{"compound": "CoNiHf₃Si₄", "space_group": "#8", "method": "DFT (PBEsol)", "cell volume per atom [A^3/atom]": 14.7}
{"compound": "Cr7Sn", "space_group": "Pm-3", "method": "DFT (PBEsol)", "cell volume per atom [A^3/atom]": 12.4}
{"compound": "ordered Hg₀.₅Zn₀.₅Se₀.₅Te₀.₅", "space_group": "#115", "method": "Stillinger-Weber (force field)", "cell volume per atom [A^3/atom]": 28.0}
{"compound": "LaAlO", "space_group": "#129", "system": "biaxial ε_∥ = +1%, (001) plane", "method": "OFR2", "cell volume per atom [A^3/atom]": 22.3}
{"compound": "Sn4S2OSe3Te2", "space_group": "Pm", "system": "+1.6% biaxial strain in the (001) plane", "method": "r2SCAN+rVV10", "cell volume per atom [A^3/atom]": 25.9}
{"compound": "MoTlOF₂", "space_group": "#74", "system": "Imma site ordering", "method": "DFT (PBEsol)", "cell volume per atom [A^3/atom]": 14.3}
{"compound": "ordered GeSe₀.₂₅Te₀.₇₅", "space_group": "#8", "system": "biaxial ε_∥ = -2.4%, (001) plane", "method": "r2SCAN meta-GGA", "cell volume per atom [A^3/atom]": 26.2}
{"compound": "double perovskite La₂NiPtO₆", "system": "spin-unpolarized", "method": "DFT (PBEsol)", "cell volume per atom [A^3/atom]": 12.1}
{"compound": "α-NiMoO4", "space_group": "C2/m", "method": "SevenNet-l3i5 (machine-learned potential)", "cell volume per atom [A^3/atom]": 12.9}
{"compound": "PbCdTe₂", "space_group": "#156", "method": "r2SCAN meta-GGA", "cell volume per atom [A^3/atom]": 40.9}
{"compound": "Ga₃B₃As₄Sb₂", "space_group": "#156", "system": "biaxial ε_∥ = -3.6%, (0001) plane", "method": "GAM", "cell volume per atom [A^3/atom]": 19.6}
{"compound": "ordered Ta₁.₅Nb₀.₅O₅", "space_group": "#8", "method": "HSE06 hybrid DFT", "cell volume per atom [A^3/atom]": 13.7}
{"compound": "CsCl-type FeSi", "system": "biaxial ε_∥ = +1%, (111) plane", "method": "r2SCAN meta-GGA", "cell volume per atom [A^3/atom]": 10.2}
{"compound": "ordered Y₂S₀.₅Te₂.₅", "space_group": "#12", "method": "DFT (PBEsol)", "cell volume per atom [A^3/atom]": 31.1}
{"compound": "TiV₃Mn₄", "space_group": "#69", "method": "PET-OMat-S (machine-learned potential)", "cell volume per atom [A^3/atom]": 12.2}
{"compound": "BaZrF6", "space_group": "Fm-3m", "system": "-2.25% biaxial strain in the (110) plane", "method": "r2SCAN meta-GGA", "cell volume per atom [A^3/atom]": 23.9, "expt.": "unstrained BaZrF6 (Cmme): volume = 15.02 Å³/atom (293 K, diffraction)"}
{"compound": "ordered Hg₀.₈Mg₀.₂Se₀.₈Te₀.₂", "space_group": "#44", "method": "PET-OMat-S+D3(BJ) (machine-learned potential)", "cell volume per atom [A^3/atom]": 30.0}
{"compound": "Nb2Co3Al", "space_group": "P4/mmm", "method": "PET-OMat-S (machine-learned potential)", "cell volume per atom [A^3/atom]": 13.4}
{"compound": "Cd₂Zn₄Se₃Te₃", "space_group": "#156", "method": "HSE06 hybrid DFT", "cell volume per atom [A^3/atom]": 27.9}
{"compound": "PuPt2", "space_group": "Fd-3m", "method": "DFT (PBEsol)", "cell volume per atom [A^3/atom]": 18.2, "expt.": "volume = 18.53 Å³/atom (diffraction)"}
{"compound": "ordered TaW₀.₅Mo₀.₅N₂", "space_group": "#156", "system": "under an applied pressure of 2 GPa", "method": "DFT (PBEsol)", "cell volume per atom [A^3/atom]": 10.2}
{"compound": "Hg4ZnSeTe4", "space_group": "R3m", "method": "Stillinger-Weber (force field)", "cell volume per atom [A^3/atom]": 31.4}
{"compound": "NiAu", "space_group": "#221", "method": "WC", "cell volume per atom [A^3/atom]": 13.8}
{"compound": "chalcopyrite CdGeAs₂", "method": "PET-MAD-S 1.6 (machine-learned potential)", "cell volume per atom [A^3/atom]": 25.3}